{"compound": "La2B4O9", "space_group": "P-1", "method": "an estimate of Ce³⁺'s light (PBEsol ΔSCF and a learned potential's force constants)", "Ce(III) luminescence Stokes shift (est.) [eV]": 0.44, "estimated bandwidth of each component of the Ce³⁺ emission doublet at 300 K [meV]": 272}
{"compound": "Al1 O4 Rb1 Ti1", "space_group": "Pna21, orthorhombic", "method": "an optimally tuned hybrid with spin-orbit coupling", "calculated band gap [eV]": 7.69}
{"compound": "Al2 Be1 P4 Si1", "space_group": "I-4, tetragonal", "method": "HSE06", "E_form [eV/atom]": -0.58}
{"compound": "FeNiP", "space_group": "P4/nmm", "method": "r2SCAN", "average volume per atom [Å^3/atom]": 11.4}
{"compound": "ordered MgTe0.2Se0.6S0.2", "space_group": "R3m, rhombohedral", "method": "r2SCAN+rVV10", "shear modulus μ [GPa]": 46, "Young's modulus [GPa]": 112}
{"compound": "ordered CdSe0.25S0.75", "space_group": "Pm-3m, cubic", "method": "r2SCAN+rVV10", "average volume per atom [Å^3/atom]": 20.7}
{"compound": "As2 K3 S22 Sm5 Sr16", "space_group": "Cm, monoclinic", "method": "HSE06", "remark": "4f levels left out", "calculated band gap [eV]": 2.17}
{"compound": "Ga2 Rh3 Ti1", "space_group": "Cmmm, orthorhombic", "method": "PBEsol", "shear modulus μ [GPa]": 81, "Young's modulus [GPa]": 216}
{"compound": "Ru5 Sr1 Ta4", "space_group": "P4/mmm, tetragonal", "method": "r2SCAN", "D_calc [g/cm³]": 12.65, "formation energy with respect to competing phases [meV/atom]": 95, "cohesive energy of the solid [eV/atom]": 6.79, "total density of states (TDOS) at EF [per eV per atom]": 0.60}
{"compound": "Ga18 Mg11 S36", "space_group": "P1, triclinic", "method": "r2SCAN", "average volume per atom [Å^3/atom]": 23.3}
{"compound": "Ba7 Ir2 O13", "space_group": "P1, triclinic", "method": "r2SCAN", "largest local moment [Bohr magnetons]": 1.13, "magnetic polarization J [T]": 0.00, "energy advantage of parallel spin alignment over the best alternative arrangement [meV per magnetic atom]": -17}
{"compound": "Pt3 Ru1", "space_group": "R-3m, rhombohedral", "method": "LDA", "average volume per atom [Å^3/atom]": 14.3}
{"compound": "Ga1 I3 In1", "space_group": "P21/m, monoclinic", "method": "r2SCAN+rVV10", "calculated band gap [eV]": 1.63}
{"compound": "Co1 P1 Tb1(10-13) surface", "space_group": "P63/mmc, hexagonal", "system": "no spin", "method": "r2SCAN", "surface energy γ [J m⁻²]": 1.59}
{"compound": "As1 Sb1(100) surface", "space_group": "P213, cubic", "method": "r2SCAN+rVV10", "surface energy γ [J m⁻²]": 0.43}
{"compound": "TaIO5", "space_group": "Pm", "method": "HSE06 with spin-orbit coupling where it matters, at 300 K", "n-type DOS effective mass md* at the HSE06 level [m_0]": 0.87}
{"compound": "La3Si6N11", "space_group": "P4bm", "method": "DD-r2SCANH with spin-orbit coupling", "calculated band gap [eV]": 4.91}
{"compound": "Hf3ZrC4", "space_group": "Pm-3m", "method": "r2SCAN", "E_form [eV/atom]": -1.06}
{"compound": "Cs2 O3 Pb2", "space_group": "I41/a, tetragonal", "method": "DD-RSH-CAM", "calculated DD-RSH-CAM band gap [eV]": 4.83}
{"compound": "LuMo(PO4)3", "space_group": "R3c", "method": "HSE06", "calculated minimum direct band gap [eV]": 2.63}
{"compound": "Zr5Cd2B8", "space_group": "P-3m1", "method": "r2SCAN", "shear modulus μ [GPa]": 97, "Young's modulus [GPa]": 243}
{"compound": "LiAlO2", "space_group": "Pmmn", "method": "r2SCAN", "E_form [eV/atom]": -2.94, "experiment": "LiAlO2 (P41212): formation enthalpy = -1190 kJ/mol (298 K, Kubaschewski's thermochemical tables)"}
{"compound": "Ca3 F16 Mg5(711) surface", "space_group": "C2/c, monoclinic", "method": "r2SCAN+rVV10", "surface energy γ [J m⁻²]": 0.74}
{"compound": "In1 O2 Y1(10-17) surface", "space_group": "R-3m, rhombohedral", "method": "r2SCAN+rVV10", "IP [eV]": 3.81}
{"compound": "La16Rh15In8C", "space_group": "Cm", "method": "a learned potential, on a structure that the potential relaxed and DFT didn't", "volume after relaxation with a machine-learning interatomic potential instead of DFT [Å^3/atom]": 23.11, "MLIP formation energy (MLIP-relaxed structure, no DFT relaxation) [eV/atom]": -0.653, "ΔE_MLIP vs. competing phases (MLIP-relaxed, not DFT-relaxed) [meV/atom]": 81}
{"compound": "Si4Te5Se3", "space_group": "P21/c", "method": "r2SCAN", "D_calc [g/cm³]": 3.79, "formation energy with respect to competing phases [meV/atom]": 5, "cohesive energy of the solid [eV/atom]": 3.39}
{"compound": "Mg3 Pd2 Te1", "space_group": "I4/mmm, tetragonal", "method": "r2SCAN", "average volume per atom [Å^3/atom]": 21.0}
{"compound": "N2 Nd1 Y1", "space_group": "Pna21, orthorhombic", "method": "r2SCAN", "bulk modulus B0 [GPa]": 121}
{"compound": "Bi1 C6 Ge4 Hf12 Tl1", "space_group": "P-6, hexagonal", "method": "r2SCAN", "average volume per atom [Å^3/atom]": 16.5}
{"compound": "chalcopyrite CaGeN2", "method": "PBEsol", "average volume per atom [Å^3/atom]": 13.0}
{"compound": "C14 MgCo2", "space_group": "P63/mmc, hexagonal", "method": "r2SCAN", "average volume per atom [Å^3/atom]": 13.2}
{"compound": "C1 N1 Zr4", "space_group": "I41md, tetragonal", "method": "r2SCAN", "E_form [eV/atom]": -1.04}